Simulation summary

[r2SCAN] Bi2MnO6 [P42/mnm, #136]: largest spin moment on one atom = 2.950 μB
[PBEsol] Hf2TiVO8 [Cm], +3.6% biaxial strain in the (001) plane: largest spin moment on one atom = 0.972 μB, mean in-plane stress, positive in tension = 7.592 GPa
[rev-vdW-DF2] ReAg2Cl6 [R-3], -2.4% biaxial strain in the (0001) plane, other dimensions held: largest spin moment on one atom = 2.242 μB, energy relative to the unstrained cell = 6.832 meV/atom, mean in-plane stress, positive in tension = -1.832 GPa
[PBE] Cu4V4NbP4 [I4/m, #87]: largest spin moment on one atom = 0.010 μB
[r2SCAN] Fe2CrO4 [Imma]: largest spin moment on one atom = 3.940 μB
[r2SCAN] Mn5Li3Na4O12 [C2/m, #12]: largest spin moment on one atom = 3.790 μB
[HSE06] RuZrSr2O6 [I4/m, #87], biaxially strained by -4.5% in the (001) plane (remark: doubtful: the run may have ended in a false, metastable or unconverged electronic or spin state): largest spin moment on one atom = 1.502 μB
[PBE+U] R-phase BFO: largest spin moment on one atom = 4.058 μB; vs experimental value: ordered moment = 3.8 μB (for Fe, approximate)
[vdW-DF-cx] cesium titanium trichloride (CsTiCl3) [P63/mmc, #194], biaxially strained by -1.5% in the (0001) plane (remark: doubtful: the k-mesh, or the interpolation on it, may be too coarse): largest spin moment on one atom = 0.981 μB
[PBE] CaFeOS [Cmc21], -1.5% biaxial strain in the (001) plane, other dimensions held: largest spin moment on one atom = 2.946 μB, energy relative to the unstrained cell = 4.344 meV/atom, mean in-plane stress, positive in tension = -2.648 GPa
[PBE] lithium manganese(III) oxide (LiMnO2) [C2/m, #12], under 10 GPa: largest spin moment on one atom = 3.826 μB; vs experimental value: LiMnO2 (Pmmn): ordered moment = 3.69 μB (for Mn, at 11 K, by neutron diffraction, on a powder)
[r2SCAN] Sn3CrRb2O9 [P63/mmc, #194]: largest spin moment on one atom = 2.120 μB
[r2SCAN] FeNi3Zn3O8 [R-3m]: largest spin moment on one atom = 3.600 μB
[PBE+U] Mn2Sr2BaO7 [I4/mmm, #139]: largest spin moment on one atom = 3.280 μB
[PBE0] rhabdophane-type neodymium orthophosphate: largest spin moment on one atom = 2.830 μB
[LDA] CoZn3Br8, ultrathin sheet: largest spin moment on one atom = 2.417 μB
[r2SCAN] V3O5F [Pc, #7]: largest spin moment on one atom = 1.740 μB
[WC] MgMn2Se4 [Fd-3m], spins ferromagnetic: largest spin moment on one atom = 2.155 μB
[PBE] EuBi2O4Br [P4/mmm], -1.2% biaxial strain in the (001) plane: largest spin moment on one atom = 5.999 μB, energy relative to the unstrained cell = 3.617 meV/atom, mean in-plane stress, positive in tension = -2.470 GPa
[LDA+U] TiVO4, sheet, -0.8% biaxial strain in its plane: largest spin moment on one atom = 0.965 μB
[PBE] La3Ni2Ge3 [Cmcm]: largest spin moment on one atom = 0.000 μB
[HSEsol] NaMnVF6 [P42nm], +1% biaxial strain in the (001) plane: largest spin moment on one atom = 4.636 μB
[PBE+U] MgCr2O4 [Fd-3m], on the lattice of MgTi2O4: largest spin moment on one atom = 2.953 μB; vs experimental value: unstrained MgCr2O4 (Fd-3m): ordered moment = 2.63 μB (for Cr, 4.2 K)
[PBEsol] Cu2FeSiTe4 [Fmm2], -1.6% biaxial strain in the (001) plane: largest spin moment on one atom = 2.708 μB, energy relative to the unstrained cell = 2.964 meV/atom, mean in-plane stress, positive in tension = -1.178 GPa